Calculated properties

* ceria (cerium dioxide), +4.5% shear strain between [110] and [001]: DFT-PBE calculated direct gap Eg,dir 1.940 eV; vs lab value: unstrained CeO2 (cubic fluorite, Fm-3m): smallest direct gap 3.27 eV (powder, UV-vis absorption)
* monoclinic ZrO2 (P21/c), at 8 GPa: HSE06@PBE calculated direct gap Eg,dir 6.104 eV; vs lab value: ZrO2 (monoclinic, P21/c) at ambient pressure: smallest direct gap 5.3 eV (electron energy loss spectroscopy)
* Sc2O3 (R-3c), on the lattice of In2O3: hybrid DFT (HSE06) calculated direct gap Eg,dir 5.847 eV; vs lab value: unstrained Sc2O3 (cubic, Ia-3): band gap 6.0 eV
* wurtzite MgO (P63mc): DFT-PBE calculated direct gap Eg,dir 3.042 eV; vs lab value: MgO (Fm-3m): band gap 7.8 eV
* Hg6SSe5 (R3, No. 146), on the lattice of Cd6SSe5: PBE0 calculated direct gap Eg,dir 0.707 eV
* Lu2Ge2O5 (P-3m1, No. 164): DFT (LDA) calculated direct gap Eg,dir 0.965 eV
* AlBNP (P-6m2, No. 187), +0.75% biaxial strain in the (0001) plane: HSE06@PBE calculated direct gap Eg,dir 1.548 eV
* Na3As-type sodium antimonide, -0.8% biaxial strain in the (0001) plane: HSE06@PBE calculated direct gap Eg,dir 1.058 eV; vs lab value: Na3Sb (hexagonal, P63/mmc): band gap 1.1 eV (n-type photocathode)
* InGaN2 (Pmn2_1, No. 31): PBEsol0 calculated direct gap Eg,dir 2.030 eV; vs lab value: In0.5Ga0.5N (alloy, wurtzite, P63mc): band gap 1.75 eV (film, 295 K, optical absorption)
* Au2BiScO4 (P-3m1, No. 164), +0.75% biaxial strain in the (0001) plane: LAK calculated direct gap Eg,dir 2.485 eV
* Ga3AlN4 (Pm, No. 6), +2.4% uniaxial strain along [010], other dimensions held: vdW-DF-C09 calculated direct gap Eg,dir 2.285 eV; vs lab value: Ga3AlN4 (alloy, P63mc): band gap 3.95 eV (film, 106 nm, 300 K, spectroscopic ellipsometry)
* In2Ga3AlN6 (Pm, No. 6): mBJ calculated direct gap Eg,dir 1.524 eV